{"compound": "AgVF6", "space_group": "C2/m", "system": "(100) surface, 7.8 Å film", "method": "DFT-HSE06", "computed bandgap energy [eV]": 2.29}
{"compound": "GeBiSbTe4", "space_group": "P21/m", "method": "rSCAN", "computed bandgap energy [eV]": 0.55, "expt.": "GeBiSbTe4 (trigonal, R-3m): band gap 0.2 eV"}
{"compound": "(0001)-oriented Cd2EuSb2 surface", "space_group": "#164", "system": "7.4 Å thick", "method": "DFT-HSE06", "remark": "doubtful", "computed bandgap energy [eV]": 1.07, "expt.": "bulk Cd2EuSb2 (P-3m1): band gap 0.52 eV (4 K, infrared transmission edge)"}
{"compound": "(010)-oriented BrI2Li3 surface", "space_group": "#44", "system": "13.1 Å thick", "method": "optB86b-vdW", "computed bandgap energy [eV]": 4.28}
{"compound": "Ta7Ni6", "space_group": "R-3m", "method": "DFT-PBEsol", "computed bandgap energy [eV]": 0.00}
{"compound": "(10-10)-oriented BaCoO8V2 surface", "space_group": "#147", "system": "13.4 Å thick", "method": "HISS", "computed bandgap energy [eV]": 3.11}
{"compound": "Mo2C (molybdenum hemicarbide)", "system": "slab model of the (11-20) surface, thickness ≈ 10 Å, Cr substituted for the outermost Mo", "method": "DFT-HSE06", "computed bandgap energy [eV]": 0.00}
{"compound": "Y8Si3Ge5O28", "space_group": "P1", "method": "DFT-r2SCAN", "remark": "doubtful: the cell isn't fully relaxed", "computed bandgap energy [eV]": 4.98}
{"compound": "(110)-oriented Ge5Sn surface", "space_group": "#36", "system": "d_slab = 12.3 Å, hydrogen termination", "method": "DFT (LDA)", "computed bandgap energy [eV]": 0.70}
{"compound": "Al3NiTi2", "space_group": "#194", "method": "DFT-HSE06", "computed bandgap energy [eV]": 0.00}
{"compound": "HfTaW2Si2", "space_group": "Fmm2", "system": "(110) surface, 8.7 Å film", "method": "HISS", "computed bandgap energy [eV]": 0.00}
{"compound": "Rh2Ni", "space_group": "Pmmn", "method": "HSE03", "computed bandgap energy [eV]": 0.00}